Simulation summary

crystal	symmetry	case	functional	remark	result	experimental value
VW3S6Se2	P3m1	-	DFT-LDA	-	density of states within about 0.4 eV of the Fermi energy 0.222 states/eV per atom; largest local magnetic moment (spin contribution) 0.006 μB	-
TiWMoRuO8	Pm	-	GGA-PBE	-	density of states within about 0.4 eV of the Fermi energy 0.425 states/eV per atom; spin polarisation near the Fermi level 4.66 %	-
tantalum vanadium sulfide Ta3VS10	P4mm	at 4 GPa	revPBE	-	density of states within about 0.4 eV of the Fermi energy 0.476 states/eV per atom; spin polarisation near the Fermi level 8.89 %	-
HfZr2TaO8	P-4m2	-3% biaxial strain in the (100) plane, other dimensions held	GGA-PBEsol	doubtful	density of states within about 0.4 eV of the Fermi energy 0.297 states/eV per atom	-
Y-Cr-Fe compound YCr5Fe7	Imm2	+2% biaxial strain in the (001) plane, other dimensions held	rSCAN	doubtful	density of states within about 0.4 eV of the Fermi energy 0.813 states/eV per atom; spin polarisation near the Fermi level -0.55 %; largest local magnetic moment (spin contribution) 2.627 μB	-
ordered ZrS0.75Se0.75Te0.5	Pm	on the lattice of Mo4S3Se3Te2	SCAN	-	density of states within about 0.4 eV of the Fermi energy 0.643 states/eV per atom	-
Ti3WSe5Te3	P3m1	at 0.5 GPa	rVV10	-	density of states within about 0.4 eV of the Fermi energy 0.565 states/eV per atom	-
tungsten titanium molybdenum selenide W2TiMoSe8	Pmm2	at 1 GPa	PBE+D3(BJ)	-	density of states within about 0.4 eV of the Fermi energy 0.318 states/eV per atom	-
NaVO2	C2/m	+0.8% biaxial strain in the (100) plane	GGA-PBEsol	-	density of states within about 0.4 eV of the Fermi energy 0.561 states/eV per atom; largest local magnetic moment (spin contribution) 1.478 μB; energy relative to the unstrained structure 0.867 meV per atom; half-trace of the in-plane stress tensor (compression negative) 1.993 GPa	unstrained NaVO2 (C2/m): ordered moment = 0.98 μB (powder, for V)
niobium ruthenium molybdenum carbide NbRu4MoC6	P-6m2	-	revTPSS	-	density of states within about 0.4 eV of the Fermi energy 0.517 states/eV per atom	-
titanium tantalum vanadium sulfide Ti2TaVS8	Cmm2	+1.5% biaxial strain in the (100) plane	r²SCAN	-	density of states within about 0.4 eV of the Fermi energy 0.369 states/eV per atom; spin polarisation near the Fermi level 69.90 %; largest local magnetic moment (spin contribution) 1.479 μB	-
Si2CGe	P3m1	-0.5% biaxial strain in the (0001) plane	GGA-PBE	-	density of states within about 0.4 eV of the Fermi energy 0.230 states/eV per atom	-
Se	Pmma	-	GGA-PBEsol	-	density of states within about 0.4 eV of the Fermi energy 0.491 states/eV per atom	-
zirconium tantalum niobium nitride ZrTaNbN3	C2/c	+1% uniaxial strain along [001], other dimensions held	DFT-LDA	-	density of states within about 0.4 eV of the Fermi energy 0.339 states/eV per atom; energy relative to the unstrained structure 1.948 meV per atom; uniaxial stress (+ tensile, − compressive) 5.304 GPa	-
cobalt nickel silicide CoNi3Si8	Cmmm	+2% uniaxial strain along [001]	GGA-PBE	-	density of states within about 0.4 eV of the Fermi energy 0.219 states/eV per atom; energy relative to the unstrained structure 2.769 meV per atom; uniaxial stress (+ tensile, − compressive) 3.509 GPa	-
lanthanum iron phosphide LaFe4P12	Im-3	-	rev-vdW-DF2	doubtful	density of states within about 0.4 eV of the Fermi energy 0.290 states/eV per atom	-
NbSiC2	P3m1	P3m1 order with 12% unlike pairs	GGA-PBEsol	-	density of states within about 0.4 eV of the Fermi energy 0.246 states/eV per atom; energy relative to the P3m1 ordering with 25% unlike pairs -44.08 meV per atom	-
hafnium tantalum molybdenum carbide Hf2Ta3MoC6	Cm	-	GGA-PBE	-	density of states within about 0.4 eV of the Fermi energy 0.320 states/eV per atom	-
zirconium molybdenum telluride ZrMo3Te8	Pm	+2.4% uniaxial strain along [001], other dimensions held	vdW-DF-C09	-	density of states within about 0.4 eV of the Fermi energy 0.552 states/eV per atom	-
C14 Laves phase TiFe2	P63/mmc	-	RPBE	-	density of states within about 0.4 eV of the Fermi energy 1.237 states/eV per atom; spin polarisation near the Fermi level -11.49 %; largest local magnetic moment (spin contribution) 1.119 μB	ordered moment = 1.4 μB (for Fe, the largest, on the 6h site, at 4 K)
ordered Hf0.5Ti0.5Sb0.5P0.5	P6_3mc	-	GGA-PBE	-	density of states within about 0.4 eV of the Fermi energy 0.374 states/eV per atom	-
ordered Zr2Ta0.5Nb0.5MoN4	Fmm2	+3% biaxial strain in the (001) plane	GGA-PBE	-	density of states within about 0.4 eV of the Fermi energy 0.357 states/eV per atom	-
Fe-Pd-Pt compound FePd2Pt	Fmmm	spins ferromagnetic	DFT-LDA	-	density of states within about 0.4 eV of the Fermi energy 1.053 states/eV per atom; spin polarisation near the Fermi level -21.50 %; largest local magnetic moment (spin contribution) 3.051 μB	-
RuCo2PdSi8	P4/mmm	-	GGA-PBEsol	-	density of states within about 0.4 eV of the Fermi energy 0.329 states/eV per atom	-